Calculated properties

Crystal; Symmetry; System; expt.; Method; Remark; Result
CsCl-type FeV; -; -1% (001) biaxial strain; unstrained FeV (Pm-3m): volume 12.32 Å³/atom (diffraction); PET-OMat-S (machine-learned potential); -; volume 11.9 Å^3/atom
Br3 Cs2 F1 H2; Fmm2; -; -; vdW-DF3-opt2; doubtful; hole conductivity effective mass (directional harmonic mean) 1.015 m_e
3R-silver indium oxide; -; under uniaxial strain of +2.4% in the [1-100] direction; unstrained AgInO2 (3-layer polytype, R-3m): smallest direct gap 3.0 eV (powder, diffuse reflectance); HSE06 hybrid DFT; -; "calculated min. direct gap 2.495 eV; energy relative to the unstrained structure 3.747 meV per atom; axial stress under uniaxial loading (tensile positive) 3.363 GPa"
Cu1 P3 Si2; Imm2; -3% biaxial strain parallel to (100), zero out-of-plane strain; -; PET-OMAD-S (machine-learned potential); -; "energy relative to the unstrained structure 24.82 meV per atom; direction-averaged in-plane stress σip (positive for tension) -8.007 GPa"
Ag2 Fr2 Te4 Ti1; C222; -; -; DFT (PBEsol); doubtful; "average electronic part of the relative permittivity 7.010; n_avg (long-wavelength limit, mean over directions) 2.648"
Cs1 S2 Sc1; P63/mmc; under uniaxial strain of -4.5% in the [1-100] direction; -; DFT (PBEsol); without LO-TO splitting; highest optical phonon frequency at Γ 370 cm^-1
Y6Ge3Se2S; C2/m; -; -; r2SCAN meta-GGA; -; "mean nearest-neighbour (NN) distance of selenium for a coordination number of 6 2.969 Å; mean nearest-neighbour (NN) distance of sulfur for a coordination number of 6 2.927 Å"
Hg2 Mg1 O6 Zn3; P3m1; -; -; MACE-MPA-0+D3(BJ) (machine-learned potential); without LO-TO splitting; highest optical phonon frequency at Γ 568 cm^-1